trigonal ordered Hg$_{0.125}$Zn$_{0.875}$S$_{0.875}$Se$_{0.125}$ [P3m1, No. 156]; DFT-r2SCAN; volume 21 Å³ per atom
MgTiGa2 [P4/mmm], +0.8% uniaxial strain along [001]; MS2; volume 16 Å³ per atom
ScPdCuSn [F-43m]; HSE12s; volume 17 Å³ per atom
Sc3RuAl2 [P4/mmm]; DFT-r2SCAN; volume 18 Å³ per atom
cubic spinel CdIn$_2$O$_4$, +1.2% (111) biaxial strain; r²SCAN+rVV10; volume 14 Å³ per atom [measured: unstrained CdIn2O4 (Fd-3m): volume = 13.75 Å³/atom (diffraction)]
monoclinic Hg1 K2 S2 Se2 Si1 [C2, No. 5]; PET-OMAD-S+D3(BJ) (machine-learned potential); volume 24 Å³ per atom
C40 TiSi$_2$ [P6$_2$22, No. 180]; HISS; volume 14 Å³ per atom [measured: TiSi2 (Fddd): volume = 14.14 Å³/atom (diffraction)]
monoclinic In4 La3 S12 Y1 [Pm, No. 6]; MS0; volume 23 Å³ per atom
tetragonal Cu1 Hf1 Pd1 Ti1 [P4mm, No. 99]; DFT (LDA); volume 15 Å³ per atom
CdPbF6 [R-3]; SevenNet-l3i5 (machine-learned potential); volume 17 Å³ per atom
BaO [F-43m]; BLYP; volume 28 Å³ per atom
Ag2AlGaSSe3 [P1]; PET-OMAD-S (machine-learned potential); volume 23 Å³ per atom
orthorhombic Pd5 Zn1 [Cmmm, No. 65]; DFT-r2SCAN; volume 15 Å³ per atom
zinc-blende ZnSe [F$\bar{4}$3m, No. 216], -1.5% uniaxial strain parallel to [001]; DFT-r2SCAN; volume 23 Å³ per atom [measured: unstrained ZnSe (F-43m): volume = 22.55 Å³/atom (diffraction)]
orthorhombic Pb4 S3 Se2 Sn1 [Imm2, No. 44], -3% (100) biaxial strain; DFT (LDA); volume 25 Å³ per atom
tetragonal C1 N2 Ti4 [I$\bar{4}$m2, No. 119]; DFT-HSE06; volume 11 Å³ per atom
AgAlS2 [P3m1]; WC; volume 18 Å³ per atom [measured: volume = 18.14 Å³/atom (diffraction)]
Heusler FeCo$_2$Ge [Fm$\bar{3}$m, No. 225], +1.2% uniaxial strain parallel to [110]; DFT-HSE06; volume 12 Å³ per atom
tetragonal ordered W$_{1.5}$Mo$_{0.5}$Ru [P4/mmm, No. 123]; TM; volume 15 Å³ per atom
α′-Ga$_2$S$_3$ [Cc, No. 9], external pressure of 2 GPa; DFT-r2SCAN; volume 21 Å³ per atom [measured: Ga2S3 (Cc) at ambient pressure: volume = 21.34 Å³/atom (294 K, diffraction)]
TaRuRhGa [F-43m]; HISS; volume 14 Å³ per atom
InGa3NP2As [Pmm2], +1.5% biaxial strain in the (001) plane; DFT (LDA); volume 19 Å³ per atom
monoclinic Mn1 Na2 S1 Sn1 Te3 [Cm, No. 8]; PET-OMat-S (machine-learned potential); volume 32 Å³ per atom
wurtzite MgSe [P63mc], -1.5% biaxial strain in the (10-10) plane; DFT-HSE06; volume 26 Å³ per atom